First-principles data

FeO3Pt (R-3) was studied in TASK (remark: not the ground state), where its electronic DOS in a window of about ±0.2 eV centered on the Fermi energy equals 0.729 states/eV per atom and its maximum atom-resolved spin moment equals 3.918 μ_B.
Within HSE12s, Ni2Si2V (I4/mmm) (constrained to the TaNi2Si2 lattice) is found to have an electronic DOS in a window of about ±0.2 eV centered on the Fermi energy of 0.318 states/eV per atom, a spin polarisation in the vicinity of the Fermi level of -4.56 % and a maximum atom-resolved spin moment of 1.976 μ_B.
Pb2BiNbO6 (P4/mmm) was studied in GGA-PBEsol, where its electronic DOS in a window of about ±0.2 eV centered on the Fermi energy equals 0.213 states/eV per atom.
Within HSE06 hybrid DFT, HfNi2P2 (P-3m1) (remark: doubtful: the average over energy may be far from the value at the Fermi level itself, and can even change the other way) is found to have an electronic DOS in a window of about ±0.2 eV centered on the Fermi energy of 0.518 states/eV per atom.
In2PdRh (Fm-3m) was studied in DFT-LDA, where its electronic DOS in a window of about ±0.2 eV centered on the Fermi energy equals 0.503 states/eV per atom, its mean Fermi velocity ⟨vF⟩ equals 6.815 10⁵ m/s, its Voigt–Reuss–Hill shear modulus equals 28.63 GPa, its VRH-averaged elastic modulus E equals 81.37 GPa, its C11 equals 177.2 GPa and its C12 equals 169.2 GPa.
NiSiTi (P-62m) was studied in HSE06 hybrid DFT, where its electronic DOS in a window of about ±0.2 eV centered on the Fermi energy equals 0.341 states/eV per atom.
Within DFT-LDA, Hf2RhRu (Fm-3m) (constrained to the Ti2RuRh lattice) is found to have an electronic DOS in a window of about ±0.2 eV centered on the Fermi energy of 0.626 states/eV per atom and a mean Fermi velocity ⟨vF⟩ of 4.672 10⁵ m/s.
Within HSE06+D3(BJ), HfSe3TeTi (P3m1) is found to have an electronic DOS in a window of about ±0.2 eV centered on the Fermi energy of 0.222 states/eV per atom.
Within HSE06 hybrid DFT, Al4NiPb (P4/mmm) is found to have an electronic DOS in a window of about ±0.2 eV centered on the Fermi energy of 0.336 states/eV per atom.
Si3Ti2V (Amm2) ((100)-plane biaxial strain: +1.6%) was studied in TASK, where its electronic DOS in a window of about ±0.2 eV centered on the Fermi energy equals 0.546 states/eV per atom.
Al2Mo (P4/mmm) was studied in HSE06 hybrid DFT, where its electronic DOS in a window of about ±0.2 eV centered on the Fermi energy equals 0.347 states/eV per atom and its mean Fermi velocity ⟨vF⟩ equals 3.753 10⁵ m/s.
Within SCAN, RuTa2Ti2 (I4/mmm) is found to have an electronic DOS in a window of about ±0.2 eV centered on the Fermi energy of 1.157 states/eV per atom.
Within HSE06 hybrid DFT, AuIn2Pd (P-3m1) ((0001)-plane biaxial strain: +1.5%) is found to have an electronic DOS in a window of about ±0.2 eV centered on the Fermi energy of 0.365 states/eV per atom, a mean Fermi velocity ⟨vF⟩ of 10.43 10⁵ m/s, a strain-induced change in total energy of 3.981 meV per atom and an average in-plane normal stress (+ tensile, − compressive) of 2.140 GPa.
Within r²SCAN+SOC, HfYZn2 (P4/mmm) is found to have an electronic DOS in a window of about ±0.2 eV centered on the Fermi energy of 0.636 states/eV per atom and a mean Fermi velocity ⟨vF⟩ of 2.772 10⁵ m/s.
Within LDA+U+SOC, IrLa (P6_3/mmc) is found to have an electronic DOS in a window of about ±0.2 eV centered on the Fermi energy of 0.405 states/eV per atom.
Within r²SCAN+D3(BJ), AgCuLi (P3m1) (constrained to the PdAgCu lattice) is found to have an electronic DOS in a window of about ±0.2 eV centered on the Fermi energy of 0.272 states/eV per atom, a mean Fermi velocity ⟨vF⟩ of 10.81 10⁵ m/s, a direction-averaged Drude plasma frequency of 7.798 eV, an ab-plane unscreened plasma frequency of 8.637 eV, an intraband plasma frequency ωp (E ∥ c) of 5.762 eV and a ⟨ρλ⟩ (orientational average) of 9.008 10⁻¹⁶ Ω m².
Fe2LaP2 (I4/mmm) (external pressure of 6 GPa) was studied in GGA-PBEsol, where its electronic DOS in a window of about ±0.2 eV centered on the Fermi energy equals 0.658 states/eV per atom.
LaO2 (P-1) was studied in optB88-vdW, where its electronic DOS in a window of about ±0.2 eV centered on the Fermi energy equals 0.743 states/eV per atom.
Zr6NiGa2 (P-62m) (at 6 GPa) was studied in r2SCAN meta-GGA, where its electronic DOS in a window of about ±0.2 eV centered on the Fermi energy equals 1.033 states/eV per atom.
Within DFT-LDA, CuGa2Te4 (P-42m) is found to have an electronic DOS in a window of about ±0.2 eV centered on the Fermi energy of 0.498 states/eV per atom.
Within GGA-PBEsol, GeSi5Ta2W (C2) is found to have an electronic DOS in a window of about ±0.2 eV centered on the Fermi energy of 0.263 states/eV per atom, a Voigt–Reuss–Hill shear modulus of 149.2 GPa, a VRH-averaged elastic modulus E of 359.1 GPa, a Poisson's ratio from the Hill-averaged bulk and shear moduli of 0.203, a longitudinal wave velocity of the polycrystalline aggregate of 6.379 km/s and a polycrystalline transverse sound velocity of 3.894 km/s.
AsGe4P3 (I4mm) (external pressure of 9 GPa) was studied in vdW-DF3-opt1, where its electronic DOS in a window of about ±0.2 eV centered on the Fermi energy equals 0.209 states/eV per atom.
Nb2Ta3 (R-3m) was studied in SCAN, where its electronic DOS in a window of about ±0.2 eV centered on the Fermi energy equals 1.286 states/eV per atom.
Within r2SCAN meta-GGA, ScCdGaAl (Pmmm) (on the lattice of ScZnGaAl) is found to have an electronic DOS in a window of about ±0.2 eV centered on the Fermi energy of 0.279 states/eV per atom and a mean Fermi velocity ⟨vF⟩ of 8.128 10⁵ m/s.
B2Co2Ta (I4/mmm) (-2.25% (110) biaxial strain, out-of-plane dimension fixed) was studied in HSE03, where its electronic DOS in a window of about ±0.2 eV centered on the Fermi energy equals 0.341 states/eV per atom, its strain-induced change in total energy equals 25.58 meV per atom and its average in-plane normal stress (+ tensile, − compressive) equals -20.49 GPa.
TiRhSn (P63/mmc) (on the lattice of TiRhGe) was studied in GGA-PBEsol, where its electronic DOS in a window of about ±0.2 eV centered on the Fermi energy equals 0.610 states/eV per atom, its direction-averaged Drude plasma frequency equals 5.637 eV, its ab-plane unscreened plasma frequency equals 4.015 eV, its intraband plasma frequency ωp (E ∥ c) equals 7.943 eV, its ⟨ρλ⟩ (orientational average) equals 8.581 10⁻¹⁶ Ω m² and its in-plane ρλ product equals 16.72 10⁻¹⁶ Ω m².
Within HSEsol, CGaMo2 MAX phase (P6_3/mmc) is found to have an electronic DOS in a window of about ±0.2 eV centered on the Fermi energy of 0.444 states/eV per atom.
Within r²SCAN+SOC, Mg2Os2P (P4/mbm) is found to have an electronic DOS in a window of about ±0.2 eV centered on the Fermi energy of 0.233 states/eV per atom.
Within HSE06 hybrid DFT, AlIn2Mg (I-4m2) ((001)-plane biaxial strain: -1.5%) is found to have an electronic DOS in a window of about ±0.2 eV centered on the Fermi energy of 0.352 states/eV per atom, a mean Fermi velocity ⟨vF⟩ of 13.77 10⁵ m/s and an average in-plane normal stress (+ tensile, − compressive) of -1.447 GPa.
Within LDA+SOC, CrNi2Pd (P4/mmm) is found to have an electronic DOS in a window of about ±0.2 eV centered on the Fermi energy of 1.247 states/eV per atom, a maximum atom-resolved spin moment of 2.229 μ_B and a largest single-atom μ_orb (magnitude) of 0.019 μ_B.
Within DFT-LDA, Al3InN3P (Amm2) is found to have an electronic DOS in a window of about ±0.2 eV centered on the Fermi energy of 0.112 states/eV per atom.
Within AM05, fcc Ag (+1.6% [111] uniaxial strain, lateral dimensions fixed) is found to have an electronic DOS in a window of about ±0.2 eV centered on the Fermi energy of 0.264 states/eV per atom, a mean Fermi velocity ⟨vF⟩ of 14.14 10⁵ m/s, a direction-averaged Drude plasma frequency of 9.140 eV, an ab-plane unscreened plasma frequency of 9.158 eV, an intraband plasma frequency ωp (E ∥ c) of 9.104 eV and a ⟨ρλ⟩ (orientational average) of 8.457 10⁻¹⁶ Ω m². In experiments on unstrained Ag (Fm-3m), the plasma energy is 9 eV, the plasma energy is 9.01 eV (Drude fit by eye to infrared optical constants) and the plasma energy is 9.1 eV (300 K, infrared Drude fit).